Co2TiGe (Fm-3m) was studied in the RPA on formation and cohesion (on r2SCAN's orbitals) (remark: from ferromagnetic hcp Co and hcp Ti), where its random-phase-approximation (RPA) formation energy equals -0.44 eV atom⁻¹. When it is measured, the formation enthalpy is -237 kJ/mol (give or take 0.039, at 298 K, by direct synthesis calorimetry). Within the RPA on formation and cohesion (on r2SCAN's orbitals), tetragonal Pt$_{2}$Si is found to have a random-phase-approximation (RPA) formation energy of -0.66 eV atom⁻¹ and an E$_{coh}$ (RPA) of 5.87 eV atom⁻¹. Measurements on Pt2Si (I4/mmm) find a formation enthalpy of -190 kJ/mol (298.15 K, calorimetry). hexagonal PbPt was studied in the RPA on formation and cohesion (on r2SCAN's orbitals), where its random-phase-approximation (RPA) formation energy equals -0.27 eV atom⁻¹ and its E$_{coh}$ (RPA) equals 4.56 eV atom⁻¹. Measurements on PbPt (P63/mmc) find a formation enthalpy of -69.39 kJ/mol (high-temperature direct synthesis calorimetry). Nb$_{3}$C$_{2}$ (Fddd) was studied in the RPA on formation and cohesion (on r2SCAN's orbitals), where its random-phase-approximation (RPA) formation energy equals -0.64 eV atom⁻¹ and its E$_{coh}$ (RPA) equals 7.66 eV atom⁻¹. rock-salt NbC (Fm-3m) was studied in the RPA on formation and cohesion (on r2SCAN's orbitals), where its random-phase-approximation (RPA) formation energy equals -0.66 eV atom⁻¹ and its E$_{coh}$ (RPA) equals 7.69 eV atom⁻¹. Experiment gives it a formation enthalpy of -33 kcal/mol, or -0.716 eV/atom (NaCl type, 298 K) and a cohesive energy of 8.17 eV per atom (cubic, atomization energy from thermochemical data at 298 K). Nb$_{2}$HfC$_{2}$ (R$\bar{3}$m) was studied in the RPA on formation and cohesion (on r2SCAN's orbitals), where its random-phase-approximation (RPA) formation energy equals -0.76 eV atom⁻¹ and its E$_{coh}$ (RPA) equals 7.66 eV atom⁻¹. Zr$_{3}$O (R$\bar{3}$c) was studied in the RPA on formation and cohesion (on r2SCAN's orbitals) (remark: from hcp Zr), where its random-phase-approximation (RPA) formation energy equals -1.49 eV atom⁻¹. NiTh$_{2}$C$_{2}$ (I4/mmm) was studied in the RPA on formation and cohesion (on r2SCAN's orbitals), where its random-phase-approximation (RPA) formation energy equals -0.43 eV atom⁻¹.